First-principles data

Task: estimate the DFT (PBEsol) result for Mn3N (P6322) (remark: not the ground state).
Answer: V/N 9.4 A^3/atom

Task: estimate the OFR2 result for rhombohedral BaNi3 (R-3m) (uniaxially strained by -2% along [0001]).
Answer: density of states within about 0.2 eV of the Fermi energy 0.854 states/eV per atom, Fermi velocity averaged over the Fermi surface 2.935 10⁵ m/s, strain energy Es 3.530 meV/atom and axial stress under uniaxial loading (tensile positive) -2.655 GPa

Task: estimate the hybrid DFT (HSE06) result for BeZnSeTe (R3m).
Answer: calculated band gap 2.42 eV

Task: estimate the optB88-vdW result for tetragonal Ti2CuGe (P4/mmm) (-0.5% (001) biaxial strain).
Answer: lowest q = 0 optical phonon frequency ν_opt (minus sign if imaginary) 110.7 cm-1

Task: estimate the r2SCAN0+SOC result for triclinic MgIn2SeS3 (P1) (uniaxially strained by +2.4% along [100]).
Answer: calculated smallest direct gap 3.621 eV

Task: estimate the GFN1-xTB (tight binding) result for β-Cu2HgI4 (I-42m) (-1.5% uniaxial strain along [001]).
Answer: lowest q = 0 optical phonon frequency ν_opt (minus sign if imaginary) 55.28 cm-1

Q: What does DFT (r2SCAN) give for MgCu2SnTe4 (I-42m)?
A: The V/N is 30.0 A^3/atom.

Q: What does DFT (LDA) give for cubic AgPdP (F-43m)?
A: The calculated band gap is 0.00 eV.

Task: estimate the HISS result for tetragonal Cu4Si (I4/m) (uniaxially strained by +1.5% along [001]).
Answer: density of states within about 0.2 eV of the Fermi energy 0.172 states/eV per atom, strain energy Es 1.080 meV/atom and axial stress under uniaxial loading (tensile positive) 1.891 GPa

Task: estimate the LAK result for dhcp Pd (P6_3/mmc).
Answer: V/N 16.4 A^3/atom
As measured, Pd (Fm-3m) has a volume of 14.75 Å³/atom (diffraction).

Task: estimate the HISS result for tetragonal Zr2Ge (I4/mcm).
Answer: V/N 19.8 A^3/atom

Task: estimate the HSE06+D3 result for AuAsS2 (Pm).
Answer: density ρ 5.620 g cm⁻³, mean nearest-neighbor separation 2.211 Å, a 5.492 Å, b-axis length 3.369 Å, unit-cell edge length c 5.714 Å and β (conventional cell) 110.1 °